Simulation summary

## GaAlPSb (space group R3m)
PBE+D3 results
calculated band gap: 0.31 eV

## rock salt SnTe(001) surface, film thickness 18.9 Å
HSEsol results
remark: doubtful: the step to a band edge, which was taken from another method's bands, may not hold here
calculated band gap: 0.45 eV
observed: bulk SnTe (NaCl type, Fm-3m): band gap 0.18 eV (300 K)

## Sb2SeTe2 (space group #160)
HSEsol results
calculated band gap: 0.27 eV
observed: Sb2SeTe2 (R-3m): band gap 0.34 eV (296 K, optical transmission)

## FSbSe2Sr (space group #129)
HSE06@PBE results
remark: doubtful: the gap is so narrow that the bands may be crossed or inverted
calculated band gap: 0.09 eV

## ZrSnS4 (space group P2/m), sheet, 3 layers
HSE results
calculated band gap: 1.06 eV

## HgO2Zn(11-20) surface (space group #156), film thickness 3.4 Å
r²SCAN+D4 results
remark: doubtful
calculated band gap: 2.03 eV

## Cu2O(111) surface (space group #224), film thickness 12.4 Å
GGA-PBEsol results
calculated band gap: 0.43 eV
observed: bulk Cu2O (Pn-3m): band gap 2.17 eV (300 K, direct)

## LiOH (space group P4/nmm), sheet, 3 layers
HSE06@PBE results
calculated band gap: 5.52 eV

## Sn2Pt2S4TeSe3, sheet
rev-vdW-DF2 results
calculated band gap: 0.50 eV

## zinc blende AsGa(110) surface, film thickness 12.2 Å
HSE06@PBE results
calculated band gap: 1.41 eV
observed: bulk AsGa (zincblende, F-43m): band gap 1.4 eV

## AlGa2NP2, (010) film, about 7 Å thick, orientation given in the ordered crystal's axes, with arsenic in place of the outermost phosphorus
SCAN results
calculated band gap: 2.04 eV

## Ge3O8Si (space group #12)
GGA-PBEsol results
calculated band gap: 2.25 eV

## ilmenite KO3Sb
GGA-PBEsol results
calculated band gap: 2.82 eV

## rhombohedral MoS2, sheet, 2-layer stack
DFT-LDA results
calculated band gap: 1.18 eV

## HgS6Zn5 (space group #6)
MS2 results
calculated band gap: 1.63 eV

## GeS2-II
rSCAN results
calculated band gap: 2.71 eV
observed: GeS2 (amorphous): optical gap 3.07 eV